First-principles data

Calculations on ZnS (112̄3) [R3m, No. 160] with r2SCAN meta-GGA yield a surface energy σ of 0.67 J m⁻².

Calculations on double perovskite LiSr₂ReO₆ [I4/m, No. 87] with G0W0 with spin-orbit coupling yield a theoretical VBM–CBM gap of 3.77 eV.

Calculations on Li₂SrZn₂Si₂ [R3̄m, No. 166] with r2SCAN meta-GGA yield a transparency bandwidth above the lowest plasmon energy of 0.00 eV, a width of the photon-energy interval showing hyperbolic behaviour of 0.07 eV, a C* value in CIELAB colour space of 2, a L* colour parameter of 68, an a* of 1 and a b* component in CIE L*a*b* color space of -1.

With r2SCAN+rVV10, we obtain for AuIrTe₄ (100) [P2/m, No. 10] an E_vac − EF of 5.23 eV.

With DD-RSH-CAM with spin-orbit coupling, we obtain for Ba3Al3N5 [P-1] a theoretical VBM–CBM gap of 3.27 eV.

Calculations on Ta₂Ru (110) [I4/mmm, No. 139] with DFT (PBEsol) yield a surface energy σ of 2.79 J m⁻².

Calculations on Ga₂GeO₅ [I4₁/amd, No. 141] with Boltzmann equation in r2SCAN yield a wave-like tunneling fraction of the lattice thermal conductivity at 300 K from the Boltzmann transport equation with r2SCAN of 16.72 %, a max-to-min anisotropy ratio of the phonon thermal conductivity at 300 K from r²SCAN BTE calculations of 2.52, a minimum over directions of the lattice thermal conductivity κl at 300 K from r2SCAN Boltzmann transport of 2.20 W m-1 K-1, a mean relative spectral width of the phonon modes at 300 K from Boltzmann transport theory at the r²SCAN level of 4.50 % and an avg. lattice thermal conductivity (LTC) at 300 K with the r2SCAN meta-GGA of 4.42 W m-1 K-1.

With r2SCAN meta-GGA, we obtain for CuHgInTe₃ [Cm, No. 8] a net spin moment of 0.00 μ_B/atom.

Calculations on chalcopyrite TlAgSe2 [I-42d] with r2SCAN+rVV10 yield a mass density of 6.80 g/cm³, an energy relative to the most stable decomposition products of 25 meV per atom, a cohesive energy of 2.95 eV atom⁻¹ and a DOS at the Fermi level of 0.01 per eV per atom.

Calculations on AgGaTe₂ [I4̄2d, No. 122] (temperature: 300) with HSE06 hybrid DFT yield a κL along c at 300 K (HSE06, phonon BTE) of 2.07 W m-1 K-1. In experiments on it, the thermal conductivity is 1 W/(m K) (chalcopyrite, 300 K).

With Boltzmann equation in the hybrid HSE06, with Pb's mass set to 118.7, we obtain for PbZn₂SiN₄ [Pmn2₁, No. 31] (temperature: 300, mass of: Pb, mass: 118.7) an average lattice thermal conductivity at 300 K from the Boltzmann transport equation (HSE06, mass of one element changed) of 31.51 W m-1 K-1, a κL along the highest-κL direction with one element's mass modified (BTE, HSE06, 300 K) of 34.08 W m-1 K-1, a smallest principal value of the HSE06 BTE lattice thermal conductivity tensor at 300 K with the mass of one element artificially altered of 26.70 W m-1 K-1, a ratio of maximum to minimum directional lattice thermal conductivity at 300 K from the Boltzmann transport equation with HSE06 and a modified atomic mass for one element of 1.28, a HSE06-BTE mean phonon thermal conductivity κph at 300 K with no isotope disorder and the mass of one element substituted of 32.53 W m-1 K-1 and a HSE06-BTE average phonon linewidth normalized by frequency at 300 K with mass substitution on one element of 0.77 %.

Calculations on Zn₃V₂O₈ [Cmce, No. 64] with r2SCAN, Reuss's bound at 300 K yield a r2SCAN Reuss-averaged bulk modulus at 300 K of 123.3 GPa. In the lab, Zn3V2O8 (Cmce) shows a bulk modulus of 115 GPa (powder, high-pressure XRD to 15 GPa).